Ta2Co (I4/mcm, #140)
functional: EAM (force field)
volume: 15.7 Å³ per atom
observed: volume = 15.49 Å³/atom (diffraction)

ScHfPtPd (F-43m, #216), neutral vacancy on the Sc sublattice (V_Sc), calculated in a cell of 32 atoms
functional: HSE06
density of states within about 0.4 eV of the Fermi level: 0.517 states/eV per atom

Ti3Pt3GeSi2 (Imm2, #44), neutral vacancy on the Ti sublattice (V_Ti) (site 2 of 2), calculated in a cell of 36 atoms
functional: r2SCAN
net spin moment of the cell: 2 μB
largest spin moment on one atom: 0.123 μB

In2GaAlS6 (C2/c, #15)
functional: HSE03
calculated band gap: 2.12 eV

YZnRhGe2(100) surface (I-4m2, #119), t_film = 6.0 Å
functional: r2SCAN+rVV10
surface energy: 1.68 J/m²

ordered InSe0.875S0.125 (P3m1, #156)
functional: r2SCAN+D3(BJ)
lattice constant a: 4.005 Å
lattice constant c: 33.57 Å

BaAgCuSb2(100) surface (P4/nmm, #129), t_film = 9.4 Å
functional: PET-OMat-S (machine-learned potential)
surface energy: 0.51 J/m²

RbLi2BiCl6 (R-3), (11-20) surface, 9.9 Å film
functional: r2SCAN+SOC
electron affinity: 4.06 eV

CaY3Ag4 (P4/mmm), neutral Ag-on-Y antisite (site 2 of 3), 32-atom cell
functional: HSE06
density of states within about 0.4 eV of the Fermi level: 0.576 states/eV per atom

Co2Pt (I4/mmm), (110) surface, 9.3 Å film
functional: LDA
work function: 5.40 eV

BiSbTe3 (R3m, #160)
functional: PET-OMat-S+D3(BJ) (machine-learned potential)
volume: 32.9 Å³ per atom

Nb2MoAl9 (C2/m)
functional: PBEsol+SOC
density of states within about 0.4 eV of the Fermi level: 0.266 states/eV per atom
largest spin moment on one atom: 0.358 μB
largest orbital moment on one atom, in size: 0.000 μB

ZrTa3W8 (P3m1, #156)
functional: PBEsol
bulk modulus: 258 GPa

SrIr2Ge2 (I4/mmm, #139)
functional: PET-OMAD-S (machine-learned potential)
volume: 18.6 Å³ per atom

Sr2ZrS2Te2 (I4/mmm, #139)
functional: HSE06
calculated band gap: 0.61 eV

IrGe4 (P3121), Mo substituting for Ir, 1 in 6
functional: r2SCAN
lattice constant a: 6.253 Å
lattice constant c: 7.883 Å
mean distance from the doped site to its 8 nearest neighbours: 2.584 Å
change in volume per atom: 1.217 %

Ti6CON (P4_2nm, #102)
functional: vdW-DF-C09
remark: doubtful: it includes the strain energy of another functional's geometry
energy of formation: -1.54 eV per atom

Cu2MgZnP4O14 (C2, #5)
functional: r2SCAN
volume: 10.7 Å³ per atom

Sc3Ag4Ge2 (P31m), neutral Ag vacancy (12-fold site), 27-atom cell, from the pure elements
functional: r2SCAN+SOC
remark: doubtful: it includes the strain energy of another functional's geometry
defect formation energy: 0.38 eV

MgPtIn (I4mm), (100) surface, 8.7 Å film
functional: BEEF-vdW
remark: doubtful: it includes the strain energy of another functional's geometry
surface energy: 1.12 J/m²

EuPtGe (P213), (001) surface, 9.7 Å film
functional: PBEsol
remark: doubtful: the cells may differ in a second way, such as a distortion that only some of them made, so their differences needn't come from the stated change
work function: 3.78 eV

Hf6In2N (P-3m1, #164)
functional: r2SCAN+SOC
remark: doubtful: it includes the strain energy of another functional's geometry
energy of formation: -0.58 eV per atom

beta-zirconium monosilicide (Cmcm, #63)
functional: HSE06
density of states within about 0.2 eV of the Fermi level: 0.218 states/eV per atom
mean Fermi velocity: 5.701 10⁵ m/s

Cd2HgZn3S6 (P3m1, #156), S-site Cl (Cl_S) (next to 1 Hg and 3 Zn), 1 out of 18
functional: r2SCAN
lattice constant a: 3.995 Å
lattice constant c: 20.03 Å
mean distance from the doped site to its 4 nearest neighbours: 2.833 Å
change in volume per atom: 2.794 %